Computed values

Experiment gives unstrained CdS (P63mc) a longitudinal speed of sound of 4.5 km/s (single crystal, 300 K, piezoelectrically active mode). Experiment gives unstrained CdS (hexagonal, P63mc) a Poisson's ratio of 0.38 (293 K, polycrystal average from single-crystal data). Experiment gives unstrained CdS (hexagonal, point group 6mm, P63mc) a transverse speed of sound of 1800 m/s (single crystal, shear mode). Experiment gives unstrained CdS (wurtzite, P63mc) a Debye temperature of 219 K (0 K). At the PBEsol level, zincblende cadmium monosulfide ((111) in-plane biaxial strain of -2.25%) shows a Hill-averaged Poisson ratio of 0.388, an aggregate compressional wave velocity VP of 4.253 km s⁻¹, a transverse acoustic velocity vT in polycrystalline form of 1.820 km s⁻¹ and a θD from elastic constants of 211.7 K.

Experimentally, KI (Fm-3m) has a Poisson's ratio of 0.289 (rock salt, single crystal, 295 K, Hill average of single-crystal constants, ultrasonic pulse), a longitudinal speed of sound of 2.498 km/s (rock salt, single crystal, 300 K, Hill average of single-crystal constants, ultrasonic pulse), a transverse speed of sound of 1.387 km/s (rock salt, single crystal, 298 K, Hill average of single-crystal constants, ultrasonic pulse) and a Debye temperature of 132 K (rocksalt, calorimetric, low-temperature limit). According to PBEsol, rocksalt potassium iodide has a Hill-averaged Poisson ratio of 0.285, an aggregate compressional wave velocity VP of 2.526 km s⁻¹, a transverse acoustic velocity vT in polycrystalline form of 1.384 km s⁻¹ and a θD from elastic constants of 131.0 K.

At the PBEsol level, C15 HfNi2 [Fd-3m] shows a Hill-averaged Poisson ratio of 0.300, an aggregate compressional wave velocity VP of 5.069 km s⁻¹, a transverse acoustic velocity vT in polycrystalline form of 2.709 km s⁻¹ and a θD from elastic constants of 380.8 K.

According to PBEsol, ScPt2 [Fd-3m] has a Hill-averaged Poisson ratio of 0.300, an aggregate compressional wave velocity VP of 4.807 km s⁻¹, a transverse acoustic velocity vT in polycrystalline form of 2.567 km s⁻¹ and a θD from elastic constants of 331.6 K.

Measurements on YSn3 (Pm-3m) find a Debye temperature of 210 K (calorimetric). At the PBEsol level, cubic YSn3 shows a Hill-averaged Poisson ratio of 0.353, an aggregate compressional wave velocity VP of 3.564 km s⁻¹, a transverse acoustic velocity vT in polycrystalline form of 1.698 km s⁻¹ and a θD from elastic constants of 194.3 K.

In the lab, SrO (cubic, Fm-3m) at ambient pressure shows a Poisson's ratio of 0.21 (293 K, polycrystal average from single-crystal data). In the lab, SrO (rock salt, Fm-3m) at ambient pressure shows a longitudinal speed of sound of 5.771 km/s (single crystal, 298 K, Hill average from single-crystal constants, ultrasonic pulse), a transverse speed of sound of 3.435 km/s (single crystal, 298 K, Hill average from single-crystal constants, ultrasonic pulse) and a Debye temperature of 446 K (calorimetric, from very high temperature heat capacity). According to PBEsol, rocksalt strontium monoxide [Fm-3m] (at p = 12 GPa) has a Hill-averaged Poisson ratio of 0.288, an aggregate compressional wave velocity VP of 6.556 km s⁻¹, a transverse acoustic velocity vT in polycrystalline form of 3.576 km s⁻¹ and a θD from elastic constants of 478.5 K.

At the PBEsol level, rock-salt YAs [Fm-3m] shows a Hill-averaged Poisson ratio of 0.232, an aggregate compressional wave velocity VP of 5.207 km s⁻¹, a transverse acoustic velocity vT in polycrystalline form of 3.078 km s⁻¹ and a θD from elastic constants of 353.1 K.

According to PBEsol, TaMo [Pm-3m] (on the lattice of WMo) has a Hill-averaged Poisson ratio of 0.339, an aggregate compressional wave velocity VP of 5.504 km s⁻¹, a transverse acoustic velocity vT in polycrystalline form of 2.715 km s⁻¹ and a θD from elastic constants of 363.7 K.

In experiments on CsBr (CsCl structure, Pm-3m), the transverse speed of sound is 1.393 km/s (polycrystal, derived from elastic constants and density, VRH average). In experiments on CsBr (CsCl type, Pm-3m), the longitudinal speed of sound is 2.478 km/s (single crystal, 298 K, Hill average of single-crystal constants, ultrasonic pulse) and the Debye temperature is 130 K (calorimetric). In experiments on CsBr (Pm-3m), the Poisson's ratio is 0.262 (polycrystal, 260 K, Hill average computed from single-crystal elastic constants). At the PBEsol level, rocksalt caesium bromide [Fm-3m] shows a Hill-averaged Poisson ratio of 0.304, an aggregate compressional wave velocity VP of 2.301 km s⁻¹, a transverse acoustic velocity vT in polycrystalline form of 1.220 km s⁻¹ and a θD from elastic constants of 113.0 K.

According to PBEsol, orthorhombic WMoCSi [Pmm2] has a Hill-averaged Poisson ratio of 0.315, an aggregate compressional wave velocity VP of 6.287 km s⁻¹, a transverse acoustic velocity vT in polycrystalline form of 3.268 km s⁻¹ and a θD from elastic constants of 466.9 K.

According to PBEsol, CsCl-type MgRh [Pm-3m] has a Hill-averaged Poisson ratio of 0.288, an aggregate compressional wave velocity VP of 5.439 km s⁻¹, a transverse acoustic velocity vT in polycrystalline form of 2.970 km s⁻¹ and a θD from elastic constants of 403.1 K.

In the lab, unstrained InP (F-43m) shows a Poisson's ratio of 0.292 (isotropic average of measured elastic constants) and a longitudinal speed of sound of 5.13 km/s. In the lab, unstrained InP (zincblende, F-43m) shows a transverse speed of sound of 3.1 km/s (300 K) and a Debye temperature of 321 K (0 K). According to PBEsol, zincblende indium monophosphide (+2.4% [111] uniaxial strain) has a Hill-averaged Poisson ratio of 0.281, an aggregate compressional wave velocity VP of 4.725 km s⁻¹, a transverse acoustic velocity vT in polycrystalline form of 2.606 km s⁻¹ and a θD from elastic constants of 292.8 K.

Experimentally, SrF2 (cubic, Fm-3m) at ambient pressure has a Poisson's ratio of 0.29 (polycrystal, 293 K). Experimentally, SrF2 (fluorite, Fm-3m) at ambient pressure has a longitudinal speed of sound of 5.21 km/s (polycrystal), a transverse speed of sound of 2.857 km/s (298 K, Hill average of single-crystal constants, ultrasonic pulse) and a Debye temperature of 372.8 K (300 K, from elastic constants, Hill average of single-crystal constants, ultrasonic pulse). At the PBEsol level, cubic SrF2 [Fm-3m] (at 6 GPa) shows a Hill-averaged Poisson ratio of 0.333, an aggregate compressional wave velocity VP of 5.660 km s⁻¹, a transverse acoustic velocity vT in polycrystalline form of 2.832 km s⁻¹ and a θD from elastic constants of 385.0 K.

According to rev-vdW-DF2, rocksalt barium monotelluride [Fm-3m] has a Hill-averaged Poisson ratio of 0.257, an aggregate compressional wave velocity VP of 3.271 km s⁻¹, a transverse acoustic velocity vT in polycrystalline form of 1.872 km s⁻¹ and a θD from elastic constants of 175.9 K.

At the PBEsol level, trigonal AlBN2 [P3m1] (-1.5% [1-100] uniaxial strain) shows a Hill-averaged Poisson ratio of 0.263, an aggregate compressional wave velocity VP of 11.63 km s⁻¹, a transverse acoustic velocity vT in polycrystalline form of 6.600 km s⁻¹ and a θD from elastic constants of 1086 K.

Experiment gives Li (Im-3m) a Poisson's ratio of 0.381 (acoustic pulse-echo). According to PBEsol, bcc elemental lithium (relaxed from bcc) has a Hill-averaged Poisson ratio of 0.360.

Experimentally, CuI (F-43m) has a longitudinal speed of sound of 2.797 km/s (zincblende, single crystal, 300 K, Hill average of single-crystal constants, ultrasonic pulse) and a Debye temperature of 165 K (from elastic constants, from the elastic constants measured by Hanson et al.). At the PET-OMAD-S (machine-learned potential) level, zincblende copper monoiodide shows a Hill-averaged Poisson ratio of 0.359, an aggregate compressional wave velocity VP of 3.395 km s⁻¹, a transverse acoustic velocity vT in polycrystalline form of 1.593 km s⁻¹ and a θD from elastic constants of 179.2 K.

Experiment gives GaAs (F-43m) a Poisson's ratio of 0.24, a microindentation hardness of 7.5 GPa, a longitudinal speed of sound of 5.2 km/s (293 K), a transverse speed of sound of 3.35 km/s (single crystal, 300 K, piezoelectrically active shear mode) and a Debye temperature of 355 K (zincblende). At the PBEsol level, ZB gallium monoarsenide shows a Hill-averaged Poisson ratio of 0.243, a Vickers hardness predicted by an empirical model of 6.504 GPa, an aggregate compressional wave velocity VP of 4.891 km s⁻¹, a transverse acoustic velocity vT in polycrystalline form of 2.852 km s⁻¹ and a θD from elastic constants of 332.7 K.

At the PBE level, cubic dicalcium germanide (Ca2Ge) [Fm-3m] shows a Hill-averaged Poisson ratio of 0.223, an aggregate compressional wave velocity VP of 4.962 km s⁻¹, a transverse acoustic velocity vT in polycrystalline form of 2.962 km s⁻¹ and a θD from elastic constants of 309.6 K.

According to PBEsol, rock-salt SrS [Fm-3m] (at 1 GPa) has a Hill-averaged Poisson ratio of 0.242, an aggregate compressional wave velocity VP of 5.273 km s⁻¹, a transverse acoustic velocity vT in polycrystalline form of 3.076 km s⁻¹ and a θD from elastic constants of 342.0 K.

According to PBEsol, orthorhombic WVC2 [Pmm2] has a Hill-averaged Poisson ratio of 0.254, an aggregate compressional wave velocity VP of 7.455 km s⁻¹, a transverse acoustic velocity vT in polycrystalline form of 4.280 km s⁻¹ and a θD from elastic constants of 664.0 K.

At the PBEsol level, rocksalt barium monoselenide (at p = 2 GPa) shows a Hill-averaged Poisson ratio of 0.283, an aggregate compressional wave velocity VP of 3.929 km s⁻¹, a transverse acoustic velocity vT in polycrystalline form of 2.159 km s⁻¹ and a θD from elastic constants of 221.9 K.

At the r²SCAN level, antifluorite Rb2Se [Fm-3m] shows a Hill-averaged Poisson ratio of 0.308, an aggregate compressional wave velocity VP of 2.759 km s⁻¹, a transverse acoustic velocity vT in polycrystalline form of 1.452 km s⁻¹ and a θD from elastic constants of 137.5 K.

Measurements on AgBr (Fm-3m) find a Poisson's ratio of 0.398 (rock salt, 298 K, Hill average of single-crystal constants, ultrasonic pulse), a longitudinal speed of sound of 3.06 km/s (low temperature, LA phonon velocity near zone centre) and a Debye temperature of 144 K (298 K, calorimetric, fitted to room-temperature data). At the PBEsol level, rock-salt AgBr [Fm-3m] shows a Hill-averaged Poisson ratio of 0.406, an aggregate compressional wave velocity VP of 3.119 km s⁻¹, a transverse acoustic velocity vT in polycrystalline form of 1.238 km s⁻¹ and a θD from elastic constants of 147.2 K.